First-principles data

At the r²SCAN+U level, Cd2PtPuO6 in C2/m shows a V/N of 14 A^3/atom.
According to DFT (r2SCAN), Ga₂Sc₂Zn in C2/m has a V/N of 18 A^3/atom.
According to DFT (r2SCAN), La₂O₉Ti₃ in P1̄ has a V/N of 13 A^3/atom.
According to r²SCAN+rVV10, K₄PaPu₃S₈ in R3̄m has a V/N of 27 A^3/atom.
According to DFT (r2SCAN), As₅Pd₃Sr₂ in Ibam has a V/N of 21 A^3/atom.
At the r²SCAN+rVV10 level, As₂RaSr₂ in P3̄m1 shows a V/N of 37 A^3/atom.
At the DFT (r2SCAN) level, Al₁₅Au₃Cu₂La₅ in I4mm shows a V/N of 20 A^3/atom.
According to r²SCAN+rVV10, Rb2MgHg2Se4 in C2/m has a V/N of 29 A^3/atom.
According to DFT (r2SCAN), AgIrS₃Sn in Cmcm has a V/N of 21 A^3/atom.
At the r²SCAN+rVV10 level, Na2SO4·8H2O in P-1 shows a V/N of 8 A^3/atom. When it is measured, the volume is 8.45 Å³/atom (293 K, diffraction).
At the DFT (r2SCAN) level, BaMg9Au3 in C2/m shows a V/N of 22 A^3/atom.
At the r²SCAN+rVV10 level, Ag₂HfK₂Te₄ in C222 shows a V/N of 33 A^3/atom.
According to DFT (r2SCAN), Cl₁₅CoHf₆ in Im3̄m has a V/N of 24 A^3/atom.
According to DFT (r2SCAN), P₄Pd₇Y₃ in C2/m has a V/N of 17 A^3/atom.
According to DFT (r2SCAN), AuBa₂Ga₄Pd₃ in P4̄m2 has a V/N of 22 A^3/atom.
At the DFT (r2SCAN) level, FeMn₅V₄ in P4/mmm shows a V/N of 13 A^3/atom.
According to r²SCAN+rVV10, Br₆MgRb₂Sr in P2₁/c has a V/N of 33 A^3/atom.
According to r²SCAN+rVV10, C₁₂H₁₂BrP in C2/m has a V/N of 11 A^3/atom.
According to r²SCAN+U+rVV10, Br₉Mn₂Rb₃Tl in P3̄m1 has a V/N of 33 A^3/atom.
According to DFT (r2SCAN), Mg15V in P-6m2 has a V/N of 22 A^3/atom.
According to DFT (r2SCAN), Mg3Au2Zn in Cmmm has a V/N of 17 A^3/atom.
According to r²SCAN+rVV10, C₁₆H₁₀N₄O₂ in P1̄ has a V/N of 10 A^3/atom.
At the r²SCAN+rVV10 level, BaCdI₄ in I4₁/amd shows a V/N of 49 A^3/atom.
At the DFT (r2SCAN) level, Nb₅Ta₂W₅ in C2/m shows a V/N of 17 A^3/atom.
At the r²SCAN+rVV10 level, SSeSn₃Te in P2₁/m shows a V/N of 28 A^3/atom.
At the DFT (r2SCAN) level, TaTi₃ in Cmcm shows a V/N of 17 A^3/atom.
According to r²SCAN+rVV10, AlBr₅Na₂ in Cmcm has a V/N of 30 A^3/atom.
At the r²SCAN+rVV10 level, I₂In in Pnna shows a V/N of 42 A^3/atom. In the lab, it shows a volume of 42.98 Å³/atom (diffraction).
At the DFT (r2SCAN) level, BaO₇Si₂Ti in C2 shows a V/N of 12 A^3/atom. Measurements on BaO7Si2Ti (P-1) find a volume of 13.37 Å³/atom (295 K, diffraction).
According to DFT (r2SCAN), GaHf4S8 in R-3m has a V/N of 24 A^3/atom.
According to DFT (r2SCAN), K2CeAs2O6 in P-3m1 has a V/N of 19 A^3/atom.
According to r²SCAN+rVV10, Cl₈Cs₃KRb₄ in R3̄m has a V/N of 37 A^3/atom.